DFT results

Mn6PtAl2 in P-62m
functional: PET-OMat-S (machine-learned potential)
lowest optical phonon frequency at Γ (imaginary shown as negative): -54.25 cm-1

CsCl-type RbBr in Pm-3m
functional: r²SCAN
volume: 35 Å³/atom
experiment: RbBr (Fm-3m): volume 40.65 Å³/atom (diffraction)

GeSi2N4 in Pm
functional: HSE06@PBE
calculated minimum direct energy gap: 5.374 eV

ReNbS2Te2, sheet
functional: GGA-PBEsol
enthalpy of formation: -0.5 eV/atom

33R-SiC, uniaxial strain ∥ [1-100]: -3%, transverse dimensions constant
functional: DFT-LDA
conduction-band effective mass: 0.47 m₀
experiment: unstrained SiC (α, P63mc): electron mass 0.6 m_e (averaged effective mass)

PdNiGe in P4/nmm, +3% (001) biaxial strain
functional: GGA-PBEsol
volume: 14 Å³/atom

CaNi2Ga3 in Cmcm
functional: GGA-PBE
volume: 17 Å³/atom

cubic AlF3, +1.5% [001] uniaxial strain
functional: PET-OMat-S (machine-learned potential)
strain energy: 2.290 meV per atom
σ (uniaxial, tension positive): 3.984 GPa

CsCl-type ScRu, -1.2% [001] uniaxial strain
functional: GGA-PBE
average DOS within approximately ±0.2 eV of the Fermi level: 0.958 states/eV per atom
average vF: 4.969 10⁵ m/s
strain energy: 1.549 meV per atom
σ (uniaxial, tension positive): -2.379 GPa

WReSe4 in P-6m2, at 6 GPa
functional: rev-vdW-DF2
average DOS within approximately ±0.2 eV of the Fermi level: 0.499 states/eV per atom

ZnGeN2 in P3m1
functional: GGA-PBE
enthalpy of formation: 0.0 eV/atom

CdPb2Te3 in C2/m, lattice parameters set to CdHg2Te3 values
functional: GGA-PBEsol
remark: doubtful
average DOS within approximately ±0.2 eV of the Fermi level: 0.024 states/eV per atom

Ge3Si3N8 in P31c, +3% biaxial strain in the (0001) plane, other dimensions held
functional: r²SCAN
mean distance to the closest neighbouring atom: 1.791 Å
shortest N–neighbor distance in the first coordination shell: 1.760 Å
longest N–X distance (X = first-shell neighbor): 1.907 Å

PtCu2 in P-3m1
functional: GGA-PBEsol
ρ0λ within the basal plane: 7.143 10⁻¹⁶ Ω m²
ρ0λ along c: 10.79 10⁻¹⁶ Ω m²

alpha-PbF2
functional: r²SCAN
hole effective mass (harmonic mean over directions): 1.766 m₀

Cu3Au-type La3In
functional: DFT-LDA
volume: 31 Å³/atom
experiment: volume 32.88 Å³/atom (diffraction)